Computed values

## SrAu5 (#191)
PBEsol results
formation energy per atom: -0.44 eV per atom

## NbTiS4 (#164)
PBE+D3(BJ) results
formation energy per atom: -1.28 eV per atom

## Fe2PtNi (#65)
SevenNet-0 (machine-learned potential) results
formation energy per atom: -0.09 eV per atom

## BeHg2Cd2Te5 (#160)
PBEsol+D3(BJ) results
formation energy per atom: -0.13 eV per atom

## Nb5C2Ge2Sn (#160)
rSCAN results
remark: doubtful: it includes the strain energy of another functional's geometry
formation energy per atom: 0.20 eV per atom

## Cu2ZnSiTe4 (I-42m)
rSCAN results
remark: doubtful: it includes the strain energy of another functional's geometry
formation energy per atom: -0.21 eV per atom

## vanadium phosphide (#225)
PET-MAD-S 1.6 (machine-learned potential) results
formation energy per atom: -0.56 eV per atom
experiment: VP (P63/mmc): formation enthalpy = -255.2 kJ/mol (298 K)

## LuLaTa2O8 (#3)
MACE-MPA-0 (machine-learned potential) results
formation energy per atom: -3.43 eV per atom

## HfCrC2 (#123)
PBEsol results
remark: not the ground state
formation energy per atom: -0.22 eV per atom

## ZrHfO4 (#4)
PW91 results
remark: doubtful: it includes the strain energy of another functional's geometry
formation energy per atom: -3.60 eV per atom

## Y2GaAlN4 (#156)
SevenNet-l3i5 (machine-learned potential) results
formation energy per atom: -1.03 eV per atom

## HfSnO4 (#123)
SevenNet-0 (machine-learned potential) results
formation energy per atom: -2.45 eV per atom

## Ba3SnTi2O9 (#123)
PBE results
formation energy per atom: -2.76 eV per atom

## CsRbCr2F10 (#4)
PBE+U results
formation energy per atom: -2.90 eV per atom

## InAl2P2As (P3m1)
PBEsol results
formation energy per atom: -0.40 eV per atom

## Sn2O (I41/amd)
PBEsol results
formation energy per atom: -0.59 eV per atom

## Mn2Ni4PbGa (#166)
LDA results
remark: doubtful: it includes the strain energy of another functional's geometry
formation energy per atom: 0.01 eV per atom

## Cr3GaB4 (Pmmm)
r2SCAN results
formation energy per atom: -0.24 eV per atom

## AuAg12In3 (#47)
WC results
remark: doubtful: it includes the strain energy of another functional's geometry
formation energy per atom: -0.05 eV per atom

## Sc2YN3 (#164)
r2SCAN results
remark: doubtful: it includes the strain energy of another functional's geometry
formation energy per atom: -2.10 eV per atom

## Zn10SSe8Te (#8)
MS2 results
remark: doubtful: it includes the strain energy of another functional's geometry
formation energy per atom: -0.64 eV per atom

## tantalum carbide (#186)
PET-OMat-S (machine-learned potential) results
formation energy per atom: -0.10 eV per atom
experiment: TaC (Fm-3m): formation enthalpy = -142.7 kJ/mol (298.15 K)

## K2TaSbO6 (#225)
r2SCAN results
formation energy per atom: -2.34 eV per atom

## NbSnS4, sheet
PBEsol results
formation energy per atom: -0.53 eV per atom

## TiTaVSi6 (#3)
PBEsol results
formation energy per atom: -0.60 eV per atom

## Mg2PbSi (#194)
MACE-MPA-0 (machine-learned potential) results
formation energy per atom: 0.37 eV per atom

## In2PAs (#160)
r2SCAN results
formation energy per atom: -0.39 eV per atom

## Pb2Ga2S5 (#164)
r2SCAN results
remark: doubtful: it includes the strain energy of another functional's geometry
formation energy per atom: -0.57 eV per atom

## Ga2BiCl (#187)
PET-OMAD-S (machine-learned potential) results
remark: doubtful: it includes the strain energy of another functional's geometry
formation energy per atom: -0.16 eV per atom

## BaGa2As2 (P21/c)
PBEsol results
formation energy per atom: -0.64 eV per atom

## Ga2AlPAs2 (#44)
r2SCAN results
remark: doubtful: it includes the strain energy of another functional's geometry
formation energy per atom: -0.54 eV per atom

## Ni2In3 (P-3m1)
AM05 results
remark: doubtful: it includes the strain energy of another functional's geometry
formation energy per atom: -0.18 eV per atom
experiment: formation enthalpy = -103.6 kJ/mol, or -0.2147 eV/atom (298.15 K, experimental value quoted from Schmid)